Crystal & Symmetry & Case & Functional & Remark & Result & observed \\
\hline
LiPbH$_3$ & #221 & - & GGA-PBE & - & bulk modulus B 46 GPa & - \\
Ti5Si3 & P63/mcm & - & PET-MAD-S 1.6 (machine-learned potential) & - & heat of formation -0.81 eV/atom & formation enthalpy -580 kJ/mol (Mn5Si3 type, 298 K) \\
SnAl2HfO6 & P4/mmm & - & r2SCAN+rVV10 & doubtful & hole eff. mass (directional harmonic avg.) 0.376 mₑ & - \\
YGaAl$_2$O$_6$ & #155 & - & GGA-PBEsol & doubtful & hole eff. mass (directional harmonic avg.) 0.802 mₑ & - \\
BaSc$_2$SnO$_6$ & #155 & - & PBE+U+D3(BJ)-ATM & - & atomic volume 13.5 A^3/atom & - \\
MgZnO$_2$ & #115 & - & optB88-vdW & - & atomic volume 12.3 A^3/atom & - \\
AlB2N2P & P-6m2 & at 2 GPa & PBE+D3(BJ) & - & lattice parameter a 2.982 angstrom; c-axis length 18.93 angstrom; ρ 2.452 g/cm3; ⟨d$_{NN}$⟩ 1.722 angstrom; minimum distance from N to its nearest neighbors 1.721 angstrom; longest N bond length in the first coordination shell 1.722 angstrom & - \\
TiVO$_4$ & #65 & -3% uniaxial strain along [001] & GGA-PBEsol & - & theoretical band gap 0.00 eV & - \\
BaMg$_2$P$_2$ & #164 & +2.25% biaxial strain in the (0001) plane, other dimensions held & GW (G0W0@PBEsol) & - & theoretical band gap 1.85 eV & - \\
GeO & #36 & - & DFT-LDA & - & theoretical band gap 1.71 eV & - \\
LuIn$_2$GaO$_6$ & #146 & - & GGA-PBE & - & hole eff. mass (directional harmonic avg.) 2.389 mₑ & - \\
HfTa$_2$C$_2$Si & #156 & +1.5% shear strain between [0001] and [1-100] & PET-OMat-S (machine-learned potential) & - & strain energy E$_s$ 0.285 meV atom⁻¹; τ 0.608 GPa & - \\
CaZrAg2Pb2 & P-62m & at 6 GPa & GGA-PBE & - & lattice parameter a 7.170 angstrom; c-axis length 9.088 angstrom; ρ 9.375 g/cm3; ⟨d$_{NN}$⟩ 2.890 angstrom; minimum distance from Pb to its nearest neighbors 2.789 angstrom; longest Pb bond length in the first coordination shell 3.178 angstrom & - \\
delta2-MoN & - & - & RPBE & - & atomic volume 10.2 A^3/atom & MoN (P63mc): volume 10.01 Å³/atom (diffraction) \\
Cs2ZrI6 & Fm-3m & - & GGA-PBEsol & doubtful & average electron effective mass 0.97 mₑ & - \\
Co$_3$Ir & #123 & on the lattice of Co3Cu & GGA-PBEsol & - & ⟨d$_{NN}$⟩ 2.416 angstrom; average Ir-site bond length (12 nearest neighbors) 2.516 angstrom & - \\
La4Ni3O8 & I4/mmm & - & revPBE & - & spin polarisation near the Fermi level -44.53 %; largest single-site spin moment (m$_{max}$) 0.554 μB & - \\
Au3PdSn4 & P2/m & +2% uniaxial strain along [100] & GGA-PBE & - & lattice parameter a 5.813 angstrom; length of lattice vector b 4.290 angstrom; c-axis length 7.423 angstrom; ρ 10.52 g/cm3; ⟨d$_{NN}$⟩ 2.834 angstrom; minimum distance from Au to its nearest neighbors 2.849 angstrom & - \\
ZnHgSeTe & #156 & - & GGA-PBE & - & heat of formation -0.32 eV/atom & - \\
InN & #216 & -2.4% biaxial strain in the (001) plane, other dimensions held & GGA-PBE & without LO-TO splitting & maximum zone-center phonon frequency (no LO-TO splitting) 477 cm⁻¹ & InN (F-43m): highest zone-centre phonon 457 cm⁻¹ (film, Raman scattering) \\
CoPd & #166 & -1.5% biaxial strain in the (10-10) plane & GGA-PBE & - & mean density of states in a window of roughly ±0.2 eV centred on E$_F$ 1.164 states/eV per atom; ⟨v$_F$⟩ 3.355 10⁵ m/s; spin polarisation near the Fermi level -76.67 %; largest single-site spin moment (m$_{max}$) 1.921 μB; strain energy E$_s$ 6.119 meV atom⁻¹; mean biaxial stress (tension positive) -4.988 GPa & unstrained CoPd (alloy, Fm-3m): ordered moment 2 μB (for Co, neutron diffuse scattering) \\
MoC & #216 & - & r²SCAN & - & mean density of states in a window of roughly ±0.2 eV centred on E$_F$ 0.598 states/eV per atom; ⟨v$_F$⟩ 3.969 10⁵ m/s & - \\
Pb$_2$RuTiO$_6$ & #87 & - & GGA-PBE & - & magnetic moment 0.20 μB/atom & - \\
GaBAsSb & #160 & - & DFT-LDA & - & atomic volume 19.3 A^3/atom & - \\